Calculated properties

| Crystal | Symmetry | Functional | Average volume per atom [A^3/atom] | experimental value |
|---|---|---|---|---|
| orthorhombic SiS2 | Ibam | PET-OMat (a learned potential that was trained on PBE), at its own relaxed structure and not DFT's | 34 | volume = 24.96 Å³/atom (diffraction) |
| LaIr₃ | R3̄m, #166 | r2SCAN+D4 | 18 | - |
| Ba2Cu3O4Cl2 | I4/mmm | revPBE+D3 | 19 | volume = 19.10 Å³/atom (diffraction) |
| Li₂SiO₃ | Cmc2₁, #36 | BLYP | 10 | volume = 9.83 Å³/atom (298 K, diffraction) |
| triclinic RuP₄ | - | optB88-vdW | 16 | volume = 15.44 Å³/atom (diffraction) |
| antifluorite Li2Te | Fm-3m | PBE+D3 | 21 | volume = 22.93 Å³/atom (diffraction) |
| AgVO₂(IO₃)₂ | Pccn, #56 | HSE06+D3 | 14 | - |
| CsYHgSe₃ | Cmcm, #63 | r2SCANh | 32 | volume = 30.65 Å³/atom (153 K, diffraction) |
| Tl₂CdSnSe₄ | I4̄2m, #121 | RPBE | 33 | - |
| graphite (C) | P6₃/mmc, #194 | LAK | 9 | volume = 8.82 Å³/atom (diffraction) |
| rocksalt TaC | - | revTPSS | 11 | volume = 11.04 Å³/atom (diffraction) |
| Bi₂MnTe₄ | R3̄m, #166 | rVV10 | 33 | volume = 31.69 Å³/atom (diffraction) |
| NbS₂Cl₂ | C2/m, #12 | vdW-DF3-opt2 | 21 | volume = 21.90 Å³/atom (diffraction) |
| CaSnO3 | Pnma | HSE06+D3 | 12 | volume = 12.42 Å³/atom (diffraction) |
| Ni2NbSn | Fm-3m | LAK | 15 | volume = 14.74 Å³/atom (diffraction) |
| o-LiBH₄ | - | r2SCANh | 9 | - |
| hcp Cd | - | DFT-PBEsol | 21 | volume = 21.59 Å³/atom (diffraction) |
| rock-salt ZrC | Fm-3m | DFT-PBEsol | 13 | volume = 12.98 Å³/atom (298 K, diffraction) |
| LaPdBi | F4̄3m, #216 | optB86b-vdW | 27 | - |
| beta-MnS | F4̄3m, #216 | revPBE | 21 | volume = 21.95 Å³/atom (diffraction) |
| zinc-blende InSb | F-43m | BLYP | 39 | volume = 34.12 Å³/atom (diffraction) |
| PdSe | P42/mbc | hybrid DFT (HSE06) | 20 | volume = 19.50 Å³/atom (153 K, diffraction) |
| LaPt | Cmcm, #63 | MACE-MPA-0 (a learned potential that was trained on PBE), at its own relaxed structure and not DFT's | 26 | - |
| defect chalcopyrite ZnGa₂S₄ | I4̄, #82 | DFT-PBE | 22 | - |